Calculated properties

Ag2CdGeSe3Te (Cm), +0.5% uniaxial strain along [100] by MACE-MPA-0+D3(BJ) (machine-learned potential) -> average volume per atom 27 A^3/atom
rhombohedral LiYTi2O6 (R3) by r²SCAN -> average volume per atom 11 A^3/atom
orthorhombic ordered Cd0.25Hg0.75Te (Pmn21), biaxially strained by -1.5% in the (001) plane by GAM -> average volume per atom 39 A^3/atom
monoclinic ZrNbSe3Te (Pm), biaxially strained by -3% in the (001) plane by rVV10 -> average volume per atom 24 A^3/atom
rhombohedral Rb3SbF6 (R3), biaxially strained by -1% in the (0001) plane by GGA-PBEsol -> average volume per atom 21 A^3/atom
orthorhombic GeSe2 (Fdd2), biaxially strained by +1.2% in the (100) plane by PET-OMat-S+D3(BJ) (machine-learned potential) -> average volume per atom 29 A^3/atom
orthorhombic La3NbO7 (Cmcm), +2.4% strain applied along the [010] axis by MACE-MPA-0 (machine-learned potential) -> average volume per atom 15 A^3/atom; vs measured: unstrained La3NbO7 (Cmcm): volume 15.01 Å³/atom (diffraction)
MgCd3O4 (Pmmm), -1.5% biaxial strain in the (001) plane by AM05 -> average volume per atom 12 A^3/atom
YSc2As3 (I4/mmm) by PET-OMAD-S (machine-learned potential) -> average volume per atom 21 A^3/atom
tetragonal Sc2MoO6 (I-42m) by GGA-PBEsol -> average volume per atom 12 A^3/atom
MoPt3 (R-3m) by MACE-MPA-0 (machine-learned potential) -> average volume per atom 16 A^3/atom
monoclinic ScHf2TaC4 (P2/m) by PET-OMAD-S (machine-learned potential) -> average volume per atom 12 A^3/atom
hexagonal MnCo3 (P-6m2) by r²SCAN (remark: doubtful) -> average volume per atom 12 A^3/atom
rhombohedral LiAg2InCl6 (R3) by WC -> average volume per atom 22 A^3/atom
trigonal Al6NP4As (P3m1) by optB86b-vdW -> average volume per atom 19 A^3/atom
monoclinic AuHg2GaSe3S (Cm) by r²SCAN -> average volume per atom 26 A^3/atom
tetragonal Ti2TaVN2 (P4mm), biaxially strained by -1.5% in the (100) plane by LDA -> average volume per atom 11 A^3/atom
rhombohedral Pb4GeS2Se3 (R-3m) by PET-OMat-S (machine-learned potential) -> average volume per atom 27 A^3/atom
orthorhombic Zr2CoNi (Amm2) by GAM -> average volume per atom 17 A^3/atom
rhombohedral Hf3MoSe6 (R-3) by GGA-PBEsol -> average volume per atom 21 A^3/atom
tetragonal PtNiAl2 (P4/mmm) by MS-PBEl -> average volume per atom 13 A^3/atom
tetragonal LaLuAl2O6 (P4/mmm), pressure: 12 GPa by r²SCAN -> average volume per atom 10 A^3/atom
orthorhombic ScIn2Ga2N5 (Immm) by GGA-PBEsol -> average volume per atom 11 A^3/atom
monoclinic C6Br4O6Ru2 (C2/m), pressure: 2 GPa by r2SCAN+D3(BJ) -> average volume per atom 17 A^3/atom